1. PdPt in P4/mmm, on the lattice of NiPt: SevenNet-0 (machine-learned potential) Hill shear modulus 91.69 GPa, E_VRH 258.6 GPa, elastic modulus C11 610.7 GPa, elastic modulus C12 357.5 GPa, elastic modulus C13 471.7 GPa, elastic modulus C33 502.4 GPa
2. beta-lithium antimonide, on the lattice of Li3Bi: DFT-PBE Hill shear modulus 20.62 GPa, E_VRH 48.18 GPa, elastic modulus C11 34.51 GPa, elastic modulus C12 19.08 GPa, elastic modulus C44 38.81 GPa
3. TiWCo6 in P4/mmm: EAM (force field) Hill shear modulus 42.23 GPa, E_VRH 117.0 GPa, elastic modulus C11 175.8 GPa, elastic modulus C12 163.4 GPa, elastic modulus C13 165.0 GPa, elastic modulus C33 197.7 GPa
4. Cu3Au-type PtCu3: EAM (force field) Hill shear modulus 51.71 GPa, E_VRH 140.3 GPa, elastic modulus C11 196.4 GPa, elastic modulus C12 146.4 GPa, elastic modulus C44 83.80 GPa, Poisson's ratio from the Hill-averaged bulk and shear moduli 0.357
5. MgZnSe2 in P3m1: MACE-MPA-0 (machine-learned potential) Hill shear modulus 20.26 GPa, E_VRH 53.58 GPa, elastic modulus C11 79.62 GPa, elastic modulus C12 39.74 GPa, elastic modulus C13 30.79 GPa, elastic modulus C33 90.63 GPa
6. Mn6Pt5Co in Pmmm: PET-OMat-S (machine-learned potential) Hill shear modulus 51.21 GPa, E_VRH 135.4 GPa
7. zinc blende indium phosphide: Vashishta (force field) Hill shear modulus 30.30 GPa, E_VRH 79.76 GPa, elastic modulus C11 102.2 GPa, elastic modulus C12 57.35 GPa, elastic modulus C44 37.07 GPa, Poisson's ratio from the Hill-averaged bulk and shear moduli 0.316; vs experiment: shear modulus = 34 GPa, Young's modulus = 89 GPa, C11 = 101.1 GPa (zincblende, 300 K), C12 = 57.6 GPa (cubic ZnS structure), C44 = 45.6 GPa, Poisson's ratio = 0.36
8. BaCdF4 in R-3m: PET-MAD-S 1.6 (machine-learned potential) Hill shear modulus 12.69 GPa, E_VRH 36.09 GPa, elastic modulus C11 84.62 GPa, elastic modulus C12 76.49 GPa, elastic modulus C13 61.09 GPa, elastic modulus C33 125.0 GPa
9. Sr2LaIrO6 in R-3: MACE-MPA-0 (machine-learned potential) Hill shear modulus 32.43 GPa, E_VRH 88.94 GPa, elastic modulus C11 190.5 GPa, elastic modulus C12 98.59 GPa, elastic modulus C13 78.31 GPa, elastic modulus C33 155.1 GPa
10. Li4GeSiSe6 in Cm: PET-OMat-S (machine-learned potential) Hill shear modulus 13.76 GPa, E_VRH 35.58 GPa, Poisson's ratio from the Hill-averaged bulk and shear moduli 0.293, isotropic aggregate V_P 3.683 km s⁻¹, isotropic aggregate V_S 1.992 km s⁻¹, θ_D from elastic constants 229.4 K
11. brizziite (sodium antimonate): DFT-PBE Hill shear modulus 34.40 GPa, E_VRH 88.88 GPa, elastic modulus C11 193.1 GPa, elastic modulus C12 84.33 GPa, elastic modulus C13 21.60 GPa
12. MnFe2Co2 in Fmmm: MEAM (force field) (remark: doubtful: it relaxed to a cell whose proportions differ from the given one's by over 8%) Hill shear modulus 43.61 GPa, E_VRH 121.4 GPa, Poisson's ratio from the Hill-averaged bulk and shear moduli 0.392, isotropic aggregate V_P 5.452 km s⁻¹, isotropic aggregate V_S 2.302 km s⁻¹, θ_D from elastic constants 343.5 K
13. Ga3Al3NAs5 in Pmm2: GFN1-xTB (tight binding) Hill shear modulus 28.38 GPa, E_VRH 74.49 GPa, Poisson's ratio from the Hill-averaged bulk and shear moduli 0.312, Vickers hardness H_V from an empirical formula 4.286 GPa, isotropic aggregate V_P 4.785 km s⁻¹, isotropic aggregate V_S 2.501 km s⁻¹
14. LiAgIn2Te4 in I-4: PET-OMat-S (machine-learned potential) Hill shear modulus 10.25 GPa, E_VRH 27.30 GPa, elastic modulus C11 34.28 GPa, elastic modulus C12 22.46 GPa, elastic modulus C13 23.31 GPa, elastic modulus C33 37.11 GPa
15. Fe3Co5 in Pmm2: EAM (force field) Hill shear modulus 64.92 GPa, E_VRH 175.1 GPa, Poisson's ratio from the Hill-averaged bulk and shear moduli 0.348, isotropic aggregate V_P 5.730 km s⁻¹, isotropic aggregate V_S 2.763 km s⁻¹, θ_D from elastic constants 412.3 K
16. ordered Ta0.5Nb0.5Sb in Imm2: DFT (LDA) (remark: doubtful) Hill shear modulus 65.25 GPa, E_VRH 171.0 GPa, Poisson's ratio from the Hill-averaged bulk and shear moduli 0.310, isotropic aggregate V_P 4.743 km s⁻¹, isotropic aggregate V_S 2.488 km s⁻¹, θ_D from elastic constants 303.3 K
17. wurtzite cadmium selenide in P6_3mc: DFT-PBEsol Hill shear modulus 14.80 GPa, E_VRH 40.56 GPa, relative energy vs. the sphalerite-type polymorph 1.41 meV per atom; vs experiment: shear modulus = 15.3 GPa, Young's modulus = 42 GPa
18. half-Heusler CdCuSb: PET-OMat-S (machine-learned potential) Hill shear modulus 26.24 GPa, E_VRH 70.00 GPa, elastic modulus C11 103.0 GPa, elastic modulus C12 53.82 GPa, elastic modulus C44 27.42 GPa, Poisson's ratio from the Hill-averaged bulk and shear moduli 0.334
19. PdIrGe in P4/nmm: SevenNet-l3i5 (machine-learned potential) Hill shear modulus 17.99 GPa, E_VRH 51.77 GPa, elastic modulus C11 170.6 GPa, elastic modulus C12 100.0 GPa, elastic modulus C13 124.7 GPa, elastic modulus C33 296.5 GPa
20. cubic germanium telluride: DFT-PBEsol Hill shear modulus 47.51 GPa, E_VRH 111.8 GPa, energy difference ΔE with respect to the R3m phase 7.58 meV per atom; vs experiment: GeTe (R3m): shear modulus = 23.4 GPa (ultrasonic pulse-echo time of flight), Young's modulus = 50.9 GPa (resonant ultrasound spectroscopy at room temperature)
21. Ga2Al3N2As3 in Cm: PET-OMat-S (machine-learned potential) Hill shear modulus 51.73 GPa, E_VRH 129.2 GPa, Poisson's ratio from the Hill-averaged bulk and shear moduli 0.249, isotropic aggregate V_P 5.929 km s⁻¹, isotropic aggregate V_S 3.427 km s⁻¹, θ_D from elastic constants 433.5 K
22. zirconium pentatelluride in Cmcm: PBE+D3(BJ) Hill shear modulus 11.83 GPa, E_VRH 30.92 GPa, Poisson's ratio from the Hill-averaged bulk and shear moduli 0.307; vs experiment: Young's modulus = 110 GPa (orthorhombic, single crystal, 298 K, approximate value, flexural, vibrating reed)
23. BaNbMnBi2 in I-4m2: SevenNet-0 (machine-learned potential) Hill shear modulus 11.04 GPa, E_VRH 30.76 GPa, elastic modulus C11 53.52 GPa, elastic modulus C12 39.35 GPa, elastic modulus C13 45.40 GPa, elastic modulus C33 73.36 GPa
24. Co3PtPdNi in Pmm2: PET-OMat-S (machine-learned potential) Hill shear modulus 88.91 GPa, E_VRH 223.5 GPa, Poisson's ratio from the Hill-averaged bulk and shear moduli 0.257, isotropic aggregate V_P 4.792 km s⁻¹, isotropic aggregate V_S 2.741 km s⁻¹, θ_D from elastic constants 390.1 K
25. ScYAlN3 in P3m1: DFT-PBEsol Hill shear modulus 122.7 GPa, E_VRH 306.4 GPa, elastic modulus C11 371.9 GPa, elastic modulus C12 131.2 GPa, elastic modulus C13 97.88 GPa
26. Sc2Zr2O7 in Fd-3m: SevenNet-0 (machine-learned potential) Hill shear modulus 68.72 GPa, E_VRH 182.3 GPa, elastic modulus C11 314.3 GPa, elastic modulus C12 104.9 GPa, elastic modulus C44 51.51 GPa
27. GeTiO4 in F-43m: DFT-r2SCAN Hill shear modulus 22.60 GPa, E_VRH 63.49 GPa, elastic modulus C11 129.7 GPa, elastic modulus C12 101.6 GPa, elastic modulus C44 31.13 GPa
28. ordered In0.75Ga0.25Sb in P-43m: DFT-PBE (remark: doubtful) Hill shear modulus 14.84 GPa, E_VRH 39.42 GPa, elastic modulus C11 53.48 GPa, elastic modulus C12 30.78 GPa, elastic modulus C44 17.75 GPa, Poisson's ratio from the Hill-averaged bulk and shear moduli 0.329
29. PdPtSbAs in P3m1: PET-OMAD-S (machine-learned potential) Hill shear modulus 17.82 GPa, E_VRH 51.07 GPa, elastic modulus C11 148.8 GPa, elastic modulus C12 109.1 GPa, elastic modulus C13 110.8 GPa, elastic modulus C33 199.7 GPa
30. RuNiCu2Al4 in Pmmm: PET-OMat-S (machine-learned potential) Hill shear modulus 67.18 GPa, E_VRH 175.1 GPa, Poisson's ratio from the Hill-averaged bulk and shear moduli 0.303, isotropic aggregate V_P 6.140 km s⁻¹, isotropic aggregate V_S 3.265 km s⁻¹, θ_D from elastic constants 461.9 K
31. PtAgCuCo in Pmmm: PET-OMat-S (machine-learned potential) Hill shear modulus 36.04 GPa, E_VRH 99.80 GPa, Poisson's ratio from the Hill-averaged bulk and shear moduli 0.384, isotropic aggregate V_P 3.929 km s⁻¹, isotropic aggregate V_S 1.702 km s⁻¹, θ_D from elastic constants 236.4 K
32. ordered Sn0.5Ge0.5 in P3m1: DFT-r2SCAN Hill shear modulus 30.11 GPa, E_VRH 75.82 GPa, elastic modulus C11 91.32 GPa, elastic modulus C12 34.95 GPa, elastic modulus C13 26.97 GPa, elastic modulus C33 112.5 GPa